Calculated properties

orthorhombic magnesium orthovanadate (space group Cmce)
functional: DFT-r2SCAN
volume: 11.0 A^3/atom

tetragonal Fe4NiAu2 (space group I4/mmm)
functional: DFT-r2SCAN
volume: 13.5 A^3/atom

triclinic Cs2HgSiTe4 (space group P-1)
functional: r²SCAN+rVV10
volume: 40.6 A^3/atom

pyrochlore Y2Hf2O7 (space group Fd-3m)
functional: r²SCAN+rVV10
volume: 12.9 A^3/atom

rhombohedral Ni8IrAl8Si2 (space group R-3m)
functional: DFT-r2SCAN
volume: 12.2 A^3/atom

monoclinic Ca11ZrC24 (space group C2/m)
functional: r²SCANh
volume: 15.7 A^3/atom

cubic Cu6TaO8Cl (space group Fm-3m)
functional: r²SCAN+U+rVV10
volume: 11.8 A^3/atom

T2-MgAl2C2 (space group P-3m1)
functional: r²SCAN+rVV10
volume: 11.3 A^3/atom
lab value: volume = 11.49 Å³/atom (298 K, diffraction)